First-principles data

AlGaAsSb (space group R3m, rhombohedral), neutral Ga vacancy (VGa), biaxial ε_∥ = +0.8%, (0001) plane in the ordered lattice's basis, cell size 28 atoms, μ_i at pure-element values by DFT-r2SCAN (remark: doubtful) → energy of formation 2.76 eV
Al₁₂W (space group Im3̄, cubic), Ge-on-Al substitution (GeAl), 1 out of 24 by DFT-r2SCAN → unit-cell parameter a 7.535 Å, ⟨d_NN⟩ (dopant site, 11-fold coordination) 2.826 Å, ΔV/V (per-atom volumes) 0.116 %
PbMg₅ (space group P6̄2m, hexagonal), Sn-on-Mg substitution (SnMg) (next to 10 Mg and 2 Pb), 1 out of 30 by DFT-PBEsol (remark: doubtful) → substitution energy E_sub -0.30 eV
α-CdSO4 (space group Pmn21), (100) surface, 9.9 Å film by DFT-HSE06 → VBM depth below vacuum 8.91 eV
Ga2AlNP2 (space group P3m1), (11-20) surface, 3.6 Å film by WC → electron affinity χ 3.53 eV
ZrTiCoSi2 (space group I-4m2), (100) surface, 7.5 Å film by DFT-PBEsol → specific surface energy 1.98 J/m2
SnTiCaSrO₆ (space group Pmmm, orthorhombic) by DFT (LDA) (remark: doubtful: it includes the strain energy of another functional's geometry) → E_form -2.99 eV/atom
Be₂Ge₂AsP₃ (space group Pm, monoclinic) by DFT-PBE → enthalpy of mixing ΔH_mix from the R3m end members BeGeAs₂ and BeGeP₂ 2.089 meV atom⁻¹
NiCo₃Si₄ (space group R3, rhombohedral) by DFT (LDA) → DOS near E_F (about ±0.4 eV) 0.346 states/eV per atom
W₃S₅Te (space group Cm, monoclinic), two-dimensional structure, number of layers: 2 by revPBE → computed VBM–CBM gap 0.97 eV
WMoS2Se2 (space group P3m1), Ta substituting for W, 1 in 4 by PBE+D3(BJ) → substitution energy E_sub -0.67 eV
MoSeTe (space group P3̄m1, trigonal), two-dimensional structure, number of layers: 3 by optB88-vdW → cleavage energy 0.39 J/m2
Al₄GaAs₅(100) (space group I4̄, tetragonal), 13.5 Å thick film by DFT-PBE → VBM depth below vacuum 4.82 eV
InZr₂C MAX phase, neutral Zr interstitial (Zrᵢ), 32-atom host supercell by DFT-r2SCAN → largest displacement of a host atom 1.791 Å
Te5Se (space group P2), (100) surface, 5.8 Å film by PBEsol+D3(BJ) → VBM depth below vacuum 5.23 eV
BiSnSbTe₄ (space group R3m, rhombohedral), two-dimensional structure, 1-layer by rev-vdW-DF2 → VBM depth below vacuum 5.21 eV
Si₂CGe (space group P3m1, trigonal), neutral Si vacancy (VSi) (site 5 of 6), 36-atom supercell, referenced to the pure elements by revTPSS (remark: doubtful: it includes the strain energy of another functional's geometry) → energy of formation 2.49 eV
1T-stannic selenide by HSE06@PBE → computed direct band gap 1.812 eV [experimental value: smallest direct gap = 1.62 eV (optical measurement)]
L12 Ni3Fe (space group Pm-3m) by PET-OMat-S (machine-learned potential) → bulk modulus 161 GPa
Si₆Ge₂CSn₃ (space group Cm, monoclinic) by DFT-r2SCAN → theoretical density 4.331 g/cc, mean distance to the closest neighbouring atom 2.321 Å, unit-cell parameter a 14.81 Å, b-axis length 3.863 Å, c-axis lattice parameter 9.518 Å, cell angle beta (conventional cell) 106.3 degrees
dhcp cobalt metal by MACE-MPA-0 (machine-learned potential) → atomic volume 10.9 Å^3/atom [experimental value: Co (Fm-3m): volume = 11.13 Å³/atom (diffraction)]
GaAlAs₂ (space group P3m1, trigonal) by DFT-PBE → computed VBM–CBM gap 0.60 eV
LaYAl2O6 (space group R32) by revPBE (remark: doubtful) → orientationally averaged effective hole mass (harmonic average) 1.015 m₀
Ga₃P₂Sb(112̄0) (space group P3m1, trigonal), 8.0 Å thick film by DFT-PBEsol → computed direct band gap 1.196 eV [experimental value: Ga3P2Sb (alloy, F-43m): band gap = 1.7 eV (film, spectroscopic ellipsometry)]